Computed values

compound	space group	case	functional	remark	result	experimental value
Ba1 O6 V2	C2/m, no. 12	-	DFT (PBEsol)	-	a-axis lattice constant 11.75 Å; cell length b 3.731 Å; unit-cell edge length c 7.452 Å; density 3.459 g/cm3; average nearest-neighbor distance 1.813 Å; ∠(a, c) of the conventional cell 99.97 °	-
stannite CZGeS	-	+1.6% uniaxial strain along [001]	hybrid DFT (HSE06)	-	a-axis lattice constant 5.277 Å; unit-cell edge length c 10.90 Å; density 4.301 g/cm3; average nearest-neighbor distance 2.278 Å; d$_{min}$(S–first shell) 2.245 Å; largest S–ligand distance in the first coordination shell 2.366 Å	unstrained Cu2ZnGeS4 (I-42m): a = 5.342 Å (reported as stannite, Cu/Zn disorder likely, X-ray diffraction); unstrained Cu2ZnGeS4 (stannite, I-42m): density 4.354 g/cm³ (300 K, X-ray)
1T-NbTe2	P-3m1	at 1 GPa	r2SCAN+D3(BJ)	-	a-axis lattice constant 3.670 Å; unit-cell edge length c 6.727 Å; density 7.366 g/cm3; average nearest-neighbor distance 2.789 Å; d$_{min}$(Te–first shell) 2.789 Å; largest Te–ligand distance in the first coordination shell 2.789 Å	NbTe2 (C2/m) at ambient pressure: density 7.6 g/cm³; NbTe2 (P-3m1): a = 3.66 Å (nanostructure)
Mo1 Ta4 Ti1	P-1, no. 2	-	DFT (PBEsol)	-	a-axis lattice constant 3.209 Å; cell length b 5.357 Å; unit-cell edge length c 6.547 Å; density 14.13 g/cm3; average nearest-neighbor distance 2.760 Å; average nearest-neighbor distance around Ti (CN = 8) 2.813 Å	-
Ba4 Sr1 Te5	R-3m, no. 166	uniaxial strain ∥ [0001]: +1.2%	hybrid DFT (HSE06)	-	a-axis lattice constant 4.913 Å; unit-cell edge length c 61.14 Å; density 4.970 g/cm3; average nearest-neighbor distance 3.482 Å; d$_{min}$(Ba–first shell) 3.515 Å; largest Ba–ligand distance in the first coordination shell 3.516 Å	-
Ag1 Au1 Cu1	Imm2, no. 44	-	DFT (r2SCAN)	doubtful: two programs disagree under PBEsol	a-axis lattice constant 2.874 Å	-
β-V$_2$O$_5$	P2$_1$/m, no. 11	-2.4% biaxial strain parallel to (001)	r2SCAN+D3(BJ)	-	a-axis lattice constant 6.116 Å; cell length b 3.450 Å; unit-cell edge length c 7.330 Å; density 3.905 g/cm3; average nearest-neighbor distance 1.677 Å; d$_{min}$(O–first shell) 1.560 Å	V2O5 (beta, monoclinic high-pressure polymorph, P21/m): a = 7.114 Å (powder, crystal structure data from earlier work, on the paper's own axes); unstrained V2O5 (Pmmn): density 3.36 g/cm³ (293 K)
Al1 N3 Sc2	I4/mmm, no. 139	at 3 GPa	hybrid DFT (HSE06)	-	a-axis lattice constant 3.097 Å; unit-cell edge length c 12.93 Å; density 4.255 g/cm3; average nearest-neighbor distance 2.078 Å; d$_{min}$(N–first shell) 2.057 Å; largest N–ligand distance in the first coordination shell 2.310 Å	-
Ti4MoWC4	Pm	+0.75% biaxial strain in the (001) plane	DFT (r2SCAN)	-	a-axis lattice constant 5.300 Å; cell length b 3.061 Å; unit-cell edge length c 7.447 Å; density 7.348 g/cm3; average nearest-neighbor distance 2.115 Å; d$_{min}$(Ti–first shell) 2.097 Å	-
KTlTeSe4	Cm	+0.8% biaxial strain in the (001) plane	DFT (r2SCAN)	-	a-axis lattice constant 10.76 Å; cell length b 8.595 Å; unit-cell edge length c 5.177 Å; density 5.286 g/cm3; average nearest-neighbor distance 2.726 Å; d$_{min}$(Tl–first shell) 3.307 Å	-
Al1 Bi1 O6 Zn2	R3, no. 146	-	DFT (r2SCAN)	-	a-axis lattice constant 5.187 Å; unit-cell edge length c 13.94 Å; density 7.096 g/cm3; average nearest-neighbor distance 1.960 Å; d$_{min}$(Zn–first shell) 2.003 Å	-
In1 S2 Ta1	P-6m2, no. 187	uniaxial strain ∥ [0001]: +2.4%	DFT (r2SCAN)	-	a-axis lattice constant 3.313 Å; unit-cell edge length c 9.011 Å; density 6.979 g/cm3; average nearest-neighbor distance 2.588 Å; d$_{min}$(In–first shell) 2.943 Å; largest In–ligand distance in the first coordination shell 2.943 Å	-
As3 Ga3 In1 P1	P3m1, no. 156	-	DFT (r2SCAN)	-	a-axis lattice constant 4.030 Å; unit-cell edge length c 13.36 Å; density 5.123 g/cm3; average nearest-neighbor distance 2.465 Å	-
Mo3 S6 Te2 W1	P3m1, no. 156	-	r2SCAN+rVV10	-	a-axis lattice constant 3.259 Å; unit-cell edge length c 25.85 Å; density 6.421 g/cm3; average nearest-neighbor distance 2.464 Å; d$_{min}$(S–first shell) 2.406 Å; largest S–ligand distance in the first coordination shell 2.425 Å	-
LaPd2Pt2Ag	Imm2	-	DFT (r2SCAN)	-	a-axis lattice constant 5.373 Å; cell length b 5.389 Å; unit-cell edge length c 7.653 Å; density 12.73 g/cm3; average nearest-neighbor distance 2.834 Å; average nearest-neighbor distance around Pt (CN = 6) 2.694 Å	-
PtS2	P63mc	-0.8% biaxial strain in the (0001) plane	r2SCAN+D3(BJ)	-	a-axis lattice constant 3.509 Å; unit-cell edge length c 10.71 Å; density 7.540 g/cm3; average nearest-neighbor distance 2.379 Å; d$_{min}$(S–first shell) 2.378 Å; largest S–ligand distance in the first coordination shell 2.381 Å	unstrained PtS2 (hexagonal, P-3m1): density 7.85 g/cm³ (298 K)
Ca1 Nb2 O6	C2/m, no. 12	-	DFT (r2SCAN)	-	a-axis lattice constant 9.989 Å; cell length b 3.816 Å; unit-cell edge length c 7.229 Å; density 4.311 g/cm3; average nearest-neighbor distance 1.914 Å; ∠(a, c) of the conventional cell 115.9 °	Ca1 Nb2 O6 (Pbcn): density 4.72 g/cm³
V2Fe	P-3m1	at 2.5 GPa	DFT (r2SCAN)	-	a-axis lattice constant 4.059 Å; unit-cell edge length c 4.959 Å; density 7.403 g/cm3; average nearest-neighbor distance 2.459 Å	-
Mo3 Se8 W1	P-6m2, no. 187	uniaxial strain ∥ [11-20]: +0.75%	r2SCAN+D3(BJ)	-	a-axis lattice constant 3.302 Å; unit-cell edge length c 26.03 Å; density 7.422 g/cm3; average nearest-neighbor distance 2.524 Å; d$_{min}$(Mo–first shell) 2.522 Å; largest Mo–ligand distance in the first coordination shell 2.529 Å	-
Al1 Co1 Ge1	P4/nmm, no. 129	+1% biaxial strain parallel to (110)	DFT (r2SCAN)	-	a-axis lattice constant 3.931 Å; unit-cell edge length c 5.535 Å; density 6.158 g/cm3; average nearest-neighbor distance 2.460 Å; d$_{min}$(Al–first shell) 2.479 Å; largest Al–ligand distance in the first coordination shell 2.974 Å	-
cubic Laves phase NbCo$_2$	-	uniaxial strain ∥ [111]: +2%	DFT (r2SCAN)	-	a-axis lattice constant 6.697 Å; density 9.328 g/cm3; average nearest-neighbor distance 2.491 Å; d$_{min}$(Nb–first shell) 2.757 Å; largest Nb–ligand distance in the first coordination shell 2.922 Å; mean ε$_{trans}$ -0.509 %	unstrained NbCo2 (MgCu2 type, Fd-3m): a = 6.755 Å
15R-SiC	-	+1.6% biaxial strain parallel to (11-20)	hybrid DFT (HSE06)	-	a-axis lattice constant 3.107 Å; unit-cell edge length c 38.31 Å; density 3.152 g/cm3; average nearest-neighbor distance 1.891 Å; d$_{min}$(Si–first shell) 1.890 Å; largest Si–ligand distance in the first coordination shell 1.917 Å	unstrained SiC (15R, R3m): a = 3.079, c = 37.78 Å, density 3.21 g/cm³
wurtzite CdS	-	at 3 GPa	DFT (r2SCAN)	-	a-axis lattice constant 4.105 Å; unit-cell edge length c 6.677 Å; density 4.923 g/cm3; average nearest-neighbor distance 2.509 Å; d$_{min}$(Cd–first shell) 2.509 Å; largest Cd–ligand distance in the first coordination shell 2.514 Å	CdS (hexagonal, P63mc) at ambient pressure: density 4.82 g/cm³ (298 K); CdS (wurtzite, P63mc) at ambient pressure: a = 4.13, c = 6.69 Å
Ag2 Al2 Mg1 Sr1	C2/m, no. 12	-	DFT (r2SCAN)	-	a-axis lattice constant 7.832 Å; cell length b 4.546 Å; unit-cell edge length c 7.569 Å; density 4.703 g/cm3; average nearest-neighbor distance 2.820 Å; average nearest-neighbor distance around Al (CN = 10) 3.017 Å	-
Ca3SiO	Imma	-	hybrid DFT (HSE06)	-	a-axis lattice constant 6.645 Å; cell length b 9.400 Å; unit-cell edge length c 6.668 Å; density 2.620 g/cm3; average nearest-neighbor distance 2.508 Å; d$_{min}$(Ca–first shell) 2.360 Å	a = 6.67, b = 9.43, c = 6.67 Å (powder X-ray diffraction, on the paper's own axes)
D022 TaPd$_3$	I4/mmm, no. 139	-	DFT (r2SCAN)	-	a-axis lattice constant 3.895 Å; unit-cell edge length c 8.004 Å; density 13.68 g/cm3; average nearest-neighbor distance 2.754 Å; d$_{min}$(Ta–first shell) 2.754 Å; largest Ta–ligand distance in the first coordination shell 2.792 Å	a = 3.88, c = 7.978 Å (diffraction)
Li3 Se4 V1	P-43m, no. 215	-	DFT (r2SCAN)	-	a-axis lattice constant 6.152 Å; density 2.765 g/cm3; average nearest-neighbor distance 2.387 Å	-
V6Mo3MnCr2	Cmmm	-	DFT (r2SCAN)	-	a-axis lattice constant 4.201 Å; cell length b 12.61 Å; unit-cell edge length c 5.964 Å; density 7.907 g/cm3; average nearest-neighbor distance 2.553 Å; d$_{min}$(Mn–first shell) 2.531 Å	-
Be4SO3	Amm2	-1% biaxial strain in the (001) plane	DFT (r2SCAN)	-	a-axis lattice constant 2.866 Å; cell length b 6.619 Å; unit-cell edge length c 7.387 Å; density 2.752 g/cm3; average nearest-neighbor distance 1.681 Å; d$_{min}$(Be–first shell) 1.590 Å	-
Ga2Al3As5	Cm	-	DFT (PBEsol)	-	a-axis lattice constant 13.29 Å; cell length b 4.011 Å; unit-cell edge length c 9.818 Å; density 4.338 g/cm3; average nearest-neighbor distance 2.453 Å; ∠(a, c) of the conventional cell 119.5 °	-
GaAlAsSb	P3m1	-	DFT (r2SCAN)	-	a-axis lattice constant 4.172 Å; unit-cell edge length c 13.75 Å; density 4.700 g/cm3; average nearest-neighbor distance 2.528 Å	-
SeS	P1	+3% biaxial strain in the (010) plane	HSE06+D3	-	a-axis lattice constant 4.740 Å; cell length b 4.548 Å; unit-cell edge length c 9.511 Å; density 3.104 g/cm3; average nearest-neighbor distance 2.155 Å; d$_{min}$(S–first shell) 2.037 Å	unstrained SeS (phase not stated): density 3.29 g/cm³